At the DFT (PBEsol) level, Sc3HfTiN5 [R3m] shows a shear modulus of 183 GPa and a Young's modulus of 438 GPa. At the HSE06 hybrid DFT level, K6XeO8 [P-1] shows a calculated least direct gap of 2.33 eV. At the PBE0 level, Ga2Sc4O9 [Cmc2_1] shows a volume of 11.2 Å³ per atom. At the r²SCAN+rVV10 level, Y3Te2Se2 [C2/m] shows a spin polarisation of the current, negative for the minority spin of 0.00 %, a root-mean-square Fermi velocity of 5.73 10⁵ m/s, a lowest plasma frequency of any direction of 2.79 eV, a resistivity times mean free path of 31.7 10⁻¹⁶ Ω m², a resistivity times mean free path, along the best axis of 25.8 10⁻¹⁶ Ω m² and a resistivity times mean free path, along the worst axis of 38.0 10⁻¹⁶ Ω m². At the r2SCAN meta-GGA level, AuAg2K2 [Immm] shows a density of 5.80 g/cm³, an energy above competing phases of 18 meV/atom, a cohesive energy of 2.30 eV/atom and a states at Fermi level of 0.23 per eV per atom. At the r2SCAN meta-GGA level, the (110) surface of NiCr [P4/mmm] shows a work function of 4.20 eV. According to r2SCAN meta-GGA, Nb2Be3N4 [P-6m2] has an energy of formation of -1.25 eV per atom. According to Boltzmann equation in the hybrid HSE06, BaSr3Hf4Ge4O20 [P2] (temperature: 300) has a mean lattice thermal conductivity at 300 K by the Boltzmann equation in HSE06 of 2.40 W/(m K), a lattice thermal conductivity in its worst direction at 300 K by the Boltzmann equation in HSE06 of 1.89 W/(m K), a ratio of the best direction's lattice thermal conductivity to the worst's at 300 K by the Boltzmann equation in HSE06 of 1.59, a mean width of the phonons, as a share of their frequency, in HSE06 at 300 K of 2.9 % and a share of the lattice thermal conductivity that is tunnelling between modes at 300 K by the Boltzmann equation in HSE06 of 21.81 %. According to r2SCAN meta-GGA, HgMg2Te3 [I-4m2] has an energy of formation of -0.76 eV per atom. According to r2SCAN meta-GGA, CoBaN [Pnma] has a calculated band gap of 0.20 eV. At the r2SCAN meta-GGA level, the (001) surface of VNbB2 [Amm2] shows a surface energy of 3.57 J/m². At the r²SCAN+U level, MnMgTeO6 [P312] shows a volume of 10.8 Å³ per atom. According to r2SCAN meta-GGA, Al2GdLaO6 [R32] has a density of 6.97 g/cm³, an energy above competing phases of 17 meV/atom and a cohesive energy of 6.80 eV/atom. At the HSE06 hybrid DFT level, Cs2RbCdGaTe4 [P212121] shows a net moment of 0.00 μB per atom. According to Meep, on r²SCAN+rVV10 with the gap of HSE06, BiBaO2Br [Pnma] (gap: HSE06, wavelength: 193, period: 100, width: 30, height: 150) has a wire-grid extinction ratio at 193 nm of 38.4 dB and a wire-grid transmittance at 193 nm of 25 %. At the r2SCAN meta-GGA level, the (114) surface of ZnNiHoSi2 [I-4m2] (spin polarisation off) shows a surface energy of 1.60 J/m². At the Boltzmann equation in the hybrid HSE06 level, orthorhombic Ba2SiO4 [Pnma] (temperature: 300) shows a mean lattice thermal conductivity in HSE06 at 300 K of 0.90 W/(m K), a lattice thermal conductivity in its worst direction at 300 K by the Boltzmann equation in HSE06 of 0.77 W/(m K), a ratio of the best direction's lattice thermal conductivity to the worst's at 300 K by the Boltzmann equation in HSE06 of 1.31, a mean width of the phonons, as a share of their frequency, at 300 K by the Boltzmann equation in HSE06 of 7.56 % and a share of the lattice thermal conductivity that is tunnelling between modes at 300 K by the Boltzmann equation in HSE06 of 40.93 %. At the Boltzmann equation in PET-OMat, on a structure that the potential relaxed and DFT didn't level, Hf2AlMn2N5 [R3m] (temperature: 300, grain: 20) shows a mean width of the phonons, as a share of their frequency, at 300 K by the Boltzmann equation in a learned potential of 8.12 %. In experiments on YFeO3 (Pnma), the volume is 11.19 Å³/atom (diffraction). At the r²SCANh level, YFeO3 [R3c] shows a volume of 11.6 Å³ per atom. According to r2SCAN meta-GGA, MoHg3O4 [P2/c] has an electronic permittivity of 6.02. At the r2SCAN meta-GGA level, Al3Ca3KGe3O14 [Cm] shows a shear modulus of 46 GPa and a Young's modulus of 118 GPa. At the r²SCAN+rVV10 level, Ga2CaLi [Cmcm] shows a bulk modulus of 41 GPa. At the r²SCANh level, Nb3ScO6 [P6_322] shows a static permittivity of 14.3. At the r2SCAN meta-GGA level, CaGa2O4 (calcium gallate) [Fd-3m] shows a density of 4.92 g/cm³, an energy above competing phases of 85 meV/atom and a cohesive energy of 5.07 eV/atom. When TiNiNa2O4 (NaFeO2 type, R-3m) is measured, the density is 4.29 g/cm³ (X-ray density). At the r²SCAN+U level, TiNiNa2O4 [P2/c] shows a density of 4.30 g/cm³ and an energy above competing phases of -6 meV/atom. At the r²SCAN+rVV10 level, GaSbS [Pnma] shows a density of 5.02 g/cm³, an energy above competing phases of 29 meV/atom and a cohesive energy of 3.46 eV/atom. At the r²SCAN+rVV10 level, RuAsSe [P-1] shows a volume of 17.6 Å³ per atom. At the r2SCAN meta-GGA level, Y2Mo3O12 [R-3c] shows a net moment of 0.00 μB per atom. According to r2SCAN meta-GGA, Hf3C2N [Immm] has a density of 13.01 g/cm³, an energy above competing phases of -7 meV/atom, a cohesive energy of 7.95 eV/atom and a states at Fermi level of 0.17 per eV per atom. According to r2SCAN meta-GGA, ReWCaCsO8 [P3m1] has a density of 4.29 g/cm³, an energy above competing phases of 64 meV/atom and a cohesive energy of 5.82 eV/atom. According to r2SCAN meta-GGA, MnV [Pm-3m] has a shear modulus of 83 GPa and a Young's modulus of 189 GPa. According to r2SCAN meta-GGA, the (130) surface of NbSrO3 [Imma] has a surface energy of 1.36 J/m².